1. BaP3 (P21/c), Sr substituting for Ba, 1 in 8: B3LYP calculated widest DOS gap near the Fermi level EF 2.482 eV, calculated HOMO-LUMO energy gap ΔEHL 2.482 eV
2. Pb1 S1 Se2 Sn2 (#139), Vac_Se⁰, cell size N_atoms = 30: r2SCAN (remark: doubtful: the cells may differ in a second way, such as a distortion that only some of them made, so their differences needn't come from the stated change) calculated widest DOS gap near the Fermi level EF 0.221 eV, calculated HOMO-LUMO energy gap ΔEHL 0.221 eV
3. LiCNS (Pnma), Se substituting for S, 1 in 16: PBEsol (remark: doubtful: the cell isn't fully relaxed) calculated widest DOS gap near the Fermi level EF 3.262 eV, calculated HOMO-LUMO energy gap ΔEHL 3.262 eV
4. Li6CoO4 (P42/nmc), Mn substituting for Li (site 2 of 2), 4.17% Mn: HSE06 calculated widest DOS gap near the Fermi level EF 1.625 eV, calculated HOMO-LUMO energy gap ΔEHL 1.376 eV, M_tot per cell 16 μ_B
5. Cd1 S1 Se1 Zn1 (#25), Vac_S⁰ (site 1 of 3), cell size N_atoms = 24: HISS calculated widest DOS gap near the Fermi level EF 2.279 eV, calculated HOMO-LUMO energy gap ΔEHL 2.279 eV; vs experimental value: Cd0.5Zn0.5S0.5Se0.5 (wurtzite, P63mc): band gap = 2.45 eV (film, 300 K, optical transmission)
6. MgGa2GeN4 (I-42m), P substituting for N, 1 in 20: HSE06 calculated widest DOS gap near the Fermi level EF 2.825 eV, calculated HOMO-LUMO energy gap ΔEHL 2.825 eV
7. zincblende SiGe: HSE06 calculated widest DOS gap near the Fermi level EF 1.118 eV, calculated HOMO-LUMO energy gap ΔEHL 1.118 eV; vs experimental value: Si0.5Ge0.5 (alloy, amorphous): optical gap = 1.43 eV (film, hydrogenated a-Si,Ge:H, about 50 at.% Ge, magnetron sputtered, Tauc plot)
8. Sr2SnO4 (Cmce), Ti substituting for Sn, 1 in 4: HSE06 calculated widest DOS gap near the Fermi level EF 5.110 eV, calculated HOMO-LUMO energy gap ΔEHL 5.110 eV; vs experimental value: undoped Sr2SnO4 (Cmce): optical gap = 4.6 eV (roughly, at an unstated temperature, by optical absorption)
9. In1 Na5 O4 (#59): r2SCAN calculated widest DOS gap near the Fermi level EF 2.344 eV, calculated HOMO-LUMO energy gap ΔEHL 2.344 eV
10. Cd3 Hg2 Te5 (#8): HSE06 calculated widest DOS gap near the Fermi level EF 0.792 eV, calculated HOMO-LUMO energy gap ΔEHL 0.792 eV
11. wurtz-kesterite Li₂ZnGeSe₄, S_Se (site 3 of 4), 1 in every 16 substituted: DD-PBE0 calculated widest DOS gap near the Fermi level EF 3.197 eV, calculated HOMO-LUMO energy gap ΔEHL 3.197 eV; vs experimental value: undoped Li2ZnGeSe4 (Pc): band gap = 2.5 eV (powder, diffuse reflectance)
12. As1 Ga7 In1 P7 (#8), P_Ga⁰ (site 3 of 4), cell size N_atoms = 32: HSE06 calculated widest DOS gap near the Fermi level EF 0.933 eV, calculated HOMO-LUMO energy gap ΔEHL 0.723 eV
13. Ge3 Si1 (#25), P_Ge (next to 4 Ge), 1 in every 24 substituted: HSE06 calculated widest DOS gap near the Fermi level EF 0.558 eV, calculated HOMO-LUMO energy gap ΔEHL 0.000 eV
14. ZnIn2GeO6 (C2/m), neutral Zn vacancy, 40-atom cell: HSE06 (remark: doubtful: the run may have ended in a false, metastable or unconverged electronic or spin state) calculated widest DOS gap near the Fermi level EF 2.496 eV, calculated HOMO-LUMO energy gap ΔEHL 0.000 eV
15. MgGa2Te4 (I-4), P substituting for Te, 1 in 20: HSE06 calculated widest DOS gap near the Fermi level EF 1.936 eV, calculated HOMO-LUMO energy gap ΔEHL 0.000 eV
16. O5 Pb3 Ti1 (#4): vdW-DF-cx+U calculated widest DOS gap near the Fermi level EF 2.691 eV, calculated HOMO-LUMO energy gap ΔEHL 2.691 eV
17. MgMoF5 (C2/c), Sc substituting for Mg, 1 in 4: PBEsol (remark: not the ground state) calculated widest DOS gap near the Fermi level EF 0.372 eV, calculated HOMO-LUMO energy gap ΔEHL 0.000 eV
18. Mg1 Se5 Te2 Zn6 (#160), Vac_Te⁰ (next to 4 Zn), cell size N_atoms = 42: r²SCAN+D4 calculated widest DOS gap near the Fermi level EF 0.735 eV, calculated HOMO-LUMO energy gap ΔEHL 0.735 eV
19. Ag6TaNbS8 (P-4m2), neutral S vacancy (next to 3 Ag and 1 Nb), 32-atom cell: r²SCAN+D3(BJ)-ATM calculated widest DOS gap near the Fermi level EF 1.849 eV, calculated HOMO-LUMO energy gap ΔEHL 1.849 eV
20. Ga2 S3 (#109), Ge_Ga, 1 in every 16 substituted: HSE06 calculated widest DOS gap near the Fermi level EF 1.633 eV, calculated HOMO-LUMO energy gap ΔEHL 0.991 eV, M_tot per cell 1 μ_B, largest on-site spin moment 0.190 μ_B; vs experimental value: undoped Ga2 S3 (monoclinic, Cc): band gap = 3.05 eV (single crystal, 300 K, thermoreflectance)
21. geikielite (MgTiO₃) (#148), Ru_Ti, 1 in every 14 substituted: PBEsol (remark: doubtful) calculated widest DOS gap near the Fermi level EF 1.244 eV; vs experimental value: undoped MgTiO3 (R-3): band gap = 3.7 eV (298 K)
22. antifluorite Mg₂C, Mn_Mg, 1 in every 32 substituted: HSE06 calculated widest DOS gap near the Fermi level EF 1.169 eV, calculated HOMO-LUMO energy gap ΔEHL 1.169 eV, M_tot per cell 5 μ_B, largest on-site spin moment 4.272 μ_B
23. Li2SnGeS4 (Cm): PBEsol calculated widest DOS gap near the Fermi level EF 1.735 eV, calculated HOMO-LUMO energy gap ΔEHL 1.735 eV
24. Mg2Cd4S3Se3 (P3m1), neutral Se interstitial, 36-atom cell: HSE06 calculated widest DOS gap near the Fermi level EF 1.269 eV, calculated HOMO-LUMO energy gap ΔEHL 1.269 eV
25. SnSi4C5 (P3m1), B substituting for Si (site 1 of 4), 1 in 16: r2SCAN calculated widest DOS gap near the Fermi level EF 1.466 eV, calculated HOMO-LUMO energy gap ΔEHL 0.000 eV
26. Ag3 Hf1 Na1 S4 (#215), Vac_Ag⁰, cell size N_atoms = 36: HSE06 calculated widest DOS gap near the Fermi level EF 2.494 eV, calculated HOMO-LUMO energy gap ΔEHL 0.000 eV
27. Ca1 In2 O6 Sn1 (#146): HLE16 calculated widest DOS gap near the Fermi level EF 2.668 eV, calculated HOMO-LUMO energy gap ΔEHL 2.668 eV
28. Ag1 Al1 S2 (#166): revM06 calculated widest DOS gap near the Fermi level EF 4.161 eV, calculated HOMO-LUMO energy gap ΔEHL 4.161 eV; vs experimental value: Ag1 Al1 S2 (chalcopyrite, I-42d): band gap = 3.13 eV
29. S6 Se1 Sn4 Te1 (#8), In_Sn (next to 5 S and 1 Te), 1 in every 8 substituted: r2SCAN calculated widest DOS gap near the Fermi level EF 0.212 eV, calculated HOMO-LUMO energy gap ΔEHL 0.000 eV
30. pyrochlore KNbO₃: GW (G₀W₀@HSE06) calculated widest DOS gap near the Fermi level EF 4.515 eV, calculated HOMO-LUMO energy gap ΔEHL 4.515 eV
31. La1 O6 Pb1 Sb1 (#149): r²SCANh calculated widest DOS gap near the Fermi level EF 3.522 eV, calculated HOMO-LUMO energy gap ΔEHL 3.522 eV
32. Mg3S2Se (Cc), neutral S vacancy (site 1 of 2), 72-atom cell: HSE06 calculated widest DOS gap near the Fermi level EF 2.872 eV, calculated HOMO-LUMO energy gap ΔEHL 2.872 eV